First-principles data

## Cu3Ga2Al (space group P4/mmm), on the lattice of Ni3Ga2Al
hybrid DFT (HSE06) results
computed band gap: 0.00 eV

## WSSe (space group No. 160)
rev-vdW-DF2 results
computed smallest direct gap: 1.746 eV
experiment: WSSe (alloy, P63/mmc): optical gap 1.77 eV (1 layer, micro-photoluminescence peak)

## B3As2Sb (space group P3m1)
PET-OMAD-S (machine-learned potential) results
volume: 15.0 Å³ per atom

## Ta2W2MoN5 (space group P3m1), +0.8% uniaxial strain along [0001]
AM05 results
density of states within about 0.2 eV of the Fermi level: 0.402 states/eV per atom
energy relative to the unstrained cell: 1.200 meV/atom
uniaxial stress, positive in tension: 4.966 GPa

## Mg2Zn4Se3Te3 (space group No. 156)
DFT (r2SCAN) results
hole mass (harmonic mean over directions): 0.385 m_e

## YAlO3 (space group No. 155)
DFT (r2SCAN) results
energy of formation: -3.38 eV per atom
experiment: YAlO3 (perovskite, Pnma): formation enthalpy -1813.4 kJ/mol (298 K)

## Ge2Sn3Si2C (space group Amm2)
hybrid DFT (HSE06) results
density of states within about 0.4 eV of the Fermi level: 0.187 states/eV per atom
highest zone-centre vibration of the computed cell: 525.5 cm⁻¹

## NaCdPTe4 (space group No. 82)
MACE-MPA-0 (machine-learned potential) results
energy of formation: -0.22 eV per atom

## CaSn2Bi (space group No. 123)
hybrid DFT (HSE06) results
energy of formation: -0.35 eV per atom

## BaNb2O6 (space group No. 12)
MACE-MPA-0 (machine-learned potential) results
energy of formation: -2.92 eV per atom

## InCu4Sn (space group No. 216), on the lattice of AgCu4Sn
DFT (PBEsol) results
density of states within about 0.2 eV of the Fermi level: 0.232 states/eV per atom
Drude plasma energy (mean over directions): 6.400 eV
resistivity times mean free path, ρλ (mean over directions): 12.55 10⁻¹⁶ Ω m²

## Ti2NP (space group No. 194)
DFT (r2SCAN) results
lattice constant a: 3.156 Å
lattice constant c: 11.26 Å
density: 4.814 g/cm³
mean distance to the nearest neighbour: 2.225 Å

## CaCd4Zn2 (space group No. 139)
r2SCAN+SOC results
volume: 20.6 Å³ per atom

## HfWB2 (space group No. 38)
hybrid DFT (HSE06) results
density of states within about 0.2 eV of the Fermi level: 0.128 states/eV per atom

## TaWRu4Ag2 (space group No. 12)
hybrid DFT (HSE06) results
density of states within about 0.2 eV of the Fermi level: 0.487 states/eV per atom

## Li2BaSbP (space group No. 107)
hybrid DFT (HSE06) results
computed smallest direct gap: 0.889 eV

## Sr4PbS5 (space group No. 139)
DFT (PBEsol) results
static permittivity: 33.4

## Na2HgSiSe4 (space group I-42m)
DFT (r2SCAN) results
hole mass (harmonic mean over directions): 1.134 m_e
highest zone-centre vibration of the computed cell: 429.7 cm⁻¹

## ordered Cd0.8Mg0.2Se0.2Te0.8 (space group No. 160)
AM05 results
mean electron mass: 0.09 electron masses

## MgO (space group No. 160)
DFT (PBEsol) results
computed smallest direct gap: 3.417 eV
experiment: MgO (magnesia, Fm-3m): band gap 7.8 eV

## ordered CdS0.25Se0.75 (space group No. 160), -2% biaxial strain in the (0001) plane
PET-OMat-S (machine-learned potential) results
lowest optical phonon at the zone centre (negative if imaginary): 27.84 cm⁻¹

## body-centered cubic Ta, +6.75% shear strain between [110] and [001]
DFT (PBEsol) results
resistivity at 300 K: 14.7 μΩ cm
experiment: unstrained Ta (bcc, Im-3m): resistivity 12.4 μΩ cm (291 K)

## RbHS (space group No. 36), at 3 GPa
DFT (r2SCAN) results
remark: without LO-TO splitting
top optical phonon: 2410 cm⁻¹

## MoV2B6 (space group P6/mmm)
WC results
energy of formation: -0.61 eV per atom

## Sc2ZrO (space group Cmmm)
HISS results
computed band gap: 0.00 eV

## Zn2PdPt3Si4 (space group No. 5)
r2SCAN+SOC results
volume: 16.0 Å³ per atom

## Al2B4N3P3 (space group No. 21)
DFT (PBEsol) results
remark: doubtful: the gap is so narrow that the bands may be inverted
hole mass (harmonic mean over directions): 0.533 m_e

## Ti3MoS2Se6 (space group No. 25)
revTPSS results
density of states within about 0.4 eV of the Fermi level: 0.495 states/eV per atom

## Ba3CdO4 (space group No. 65)
hybrid DFT (HSE06) results
computed band gap: 3.00 eV

## SnZn3Se2STe (space group No. 8)
hybrid DFT (HSE06) results
computed band gap: 1.52 eV

## LuSnO2 (space group No. 12)
DFT (r2SCAN) results
lattice constant a: 5.820 Å
lattice constant b: 3.358 Å
lattice constant c: 7.051 Å
density: 8.165 g/cm³
mean distance to the nearest neighbour: 2.243 Å
mean distance from Lu to its 6 nearest neighbours: 2.225 Å

## KLiS (space group No. 129), on the lattice of RbLiS
DFT (LDA) results
mean electron mass: 0.33 electron masses